MgPt3O6 (Cmmm) was studied in HSE, where its theoretical direct gap Eg^dir equals 1.37 eV.
Measurements on MgGeO3 (R-3) find a density of 4.97 g/cm³ (ilmenite). Measurements on MgGeO3 (Pbca) find an optical gap of 5.68 eV (polycrystal, 295 K, diffuse reflectance). Within HSE06+D3, magnesium metagermanate ilmenite is found to have a theoretical direct gap Eg^dir of 6.38 eV, a ρ of 5.09 g/cm³ and a decomposition energy ΔEd (compound minus competing phases) of -3 meV/atom.
Na2ZnSiO4 (sodium zinc orthosilicate) (Pc) was studied in r²SCAN, where its theoretical direct gap Eg^dir equals 4.07 eV.
TbRbO2 (R-3m) was studied in r2SCANh (remark: 4f levels left out), where its theoretical direct gap Eg^dir equals 5.01 eV and its theoretical band-gap energy (incl. SOC) equals 4.80 eV.